Computed values

crystal	space group	system	experimental value	theory	remark	result
PdCaBa₃	#8	-	-	r²SCAN	-	largest atomic moment 0.06 μB; magnetisation 0.00 T; size of the spin polarisation at Fermi level 0.00 %; lead of parallel spins over the best other order -13 meV per magnetic atom
popovite (Cu₅O₁₀As₂)	-	-	-	Slack's formula on r2SCAN+U's elastic constants	-	lattice thermal conductivity at 300 K by Slack's formula 3.1 W/(m K)
CrYB₄	#55	temperature: 300	-	GGA-PBEsol	-	share of the heat-carrying phonons' scattering that is by four-phonon collisions at 300 K by the Boltzmann equation in PBEsol 1.1 %; free path beyond which half of the heat is carried at 300 K by the Boltzmann equation in PBEsol 293.4 nm
β-barium hydroxide	-	-	-	HSE	-	theoretical band gap 6.44 eV
Pd₂B	#58	-	volume = 12.47 Å³/atom (diffraction)	r²SCAN	-	volume 12.7 Å³ per atom
Ga₃Mn₂	#139	-	-	r²SCAN	-	magnetic moment 0.00 μB per atom
Ti₂PbO₆	#12	-	-	HSE	-	lattice thermal conductivity in its best direction at 300 K by the Boltzmann equation in HSE06 6.84 W/(m K)
Al₂Zn₂S₅	#5	-	-	r²SCAN	-	formation energy -1.14 eV per atom
WLaSrKO₆	#134	-	-	r²SCAN	-	density 5.98 g/cm³; energy above competing phases 56 meV/atom; cohesive energy 6.04 eV/atom
Au₂CuLa₂	#12	oxygen in an interstitial position (Oᵢ)	-	r²SCAN	-	binding energy of one added O atom 5.11 eV; volume that one added O atom takes up 2.6 Å³; change of the cell's net moment with one O atom added 0.00 μB
ZnCdHg₂S₄	#121	-	-	derived from AMSET without the carriers' screening of phonons (r2SCAN's bands fitted to HSE06's, with spin-orbit coupling), and from the phonons' Boltzmann equation (r2SCAN+rVV10)	-	peak figure of merit with electrons at 600 K for the lattice scaled from 300 K 0.283
BiZrO4	P-1	-	-	HSE	-	volume 13.2 Å³ per atom
BaSF	#12	-	-	r2SCAN+rVV10	-	formation energy -2.98 eV per atom
In₂Zn₃Te₆	#5	temperature: 900, bands: hse06, carriers: electrons, doping: 19	-	strained cells' levels (r2SCAN, without spin-orbit coupling)	-	electrons' deformation potential 4.0 eV
Sc₃BiS₆	#43	-	-	r2SCAN+rVV10	-	magnetic moment 0.00 μB per atom
In₂BaSb₄	#62	-	band gap = 0.1 eV (approximate)	HSE	-	theoretical least direct gap 0.65 eV; theoretical band gap with spin-orbit coupling 0.49 eV
Ta₃Ti₅Ba₃NaO₂₁	#36	-	-	LDA	-	bulk modulus 160 GPa
tin sesquiselenide	#164	-	-	phonons alone in r2SCAN, at 300 K	-	mean free path of electrons at 300 K in r2SCAN 3.8 nm
Ga₂V₅C₃	#166	-	-	r²SCAN	-	phonon-limited resistivity at 300 K along the best direction in r2SCAN, with any correction for spin-orbit coupling 16.42 μΩ cm
full-Heusler Ni2HfSn	Fm-3m	wavelength: 555, thickness: 200	-	PBEsol, for the best-conducting or the mean polarisation	above a zero of ε1 at 0.71 eV that is too damped to count	energy of the lowest plasmon for the best-conducting or the mean polarisation 17.22 eV
In₄Pd₃Li	#166	-	-	r²SCAN	-	density 9.28 g/cm³; energy above competing phases 29 meV/atom; cohesive energy 3.47 eV/atom; states at Fermi level 0.30 per eV per atom
ZnMg₂Sc	#139	-	-	r²SCAN	-	magnetic moment 0.00 μB per atom
NbTa₄B₆	#65	-	-	r2SCAN, for the best-conducting or the mean polarisation	above a zero of ε1 at 2.23 eV that is too damped to count	energy of the lowest plasmon for the best-conducting or the mean polarisation 23.60 eV
IrBi₆O₁₂	#148	-	-	r²SCAN	-	volume 15.2 Å³ per atom
ZnNd₂Si₃	#191	-	-	r²SCAN	-	ratio of the second-greatest to the greatest of the three principal plasma energies 1; share of sunlight that a flat surface absorbs 43 %; transmittance of daylight through a film 10 nm thick 25 %; plasmonic quality −ε1/ε2 at 300 nm 0.147; reflectance at 300 nm 47 %; contrast of the reflectance between polarisations at 300 nm 19 points
AgCaSr	#14	-	-	r2SCAN, from the optical spectrum	-	plasma energy of the free electrons 3.05 eV
Al₃ScN₄	#38	-	-	an optimally tuned hybrid (PBE-based)	-	theoretical excess of the least direct gap over the band gap, by the optimally tuned hybrid 0.25 eV; tuned share of exact exchange at short range 23.2 %; spread of the Wannier function that it's tuned on 1.52 Å²
fluoborite (Mg₃BO₃F₃)	-	-	-	r²SCAN	-	theoretical band gap 6.46 eV
4Ha-tantalum diselenide	-	-	-	r2SCAN+rVV10	the magnetic order is undecided	magnetic moment 0.26 μB per atom
NbKSe₃	#14	-	-	r2SCAN+rVV10	-	formation energy -1.08 eV per atom
half-Heusler SnPdTi	-	-	-	HSE	-	formation energy -0.68 eV per atom
TaNb2C2	C2/c	spin-orbit: if heavy	-	the Boltzmann equation for a metal (r2SCAN, scaled by Ziman's formula, with PBEsol's spin-orbit correction)	-	phonon-limited resistivity at 77 K by Ziman's formula in r2SCAN, with any correction for spin-orbit coupling 2.58 μΩ cm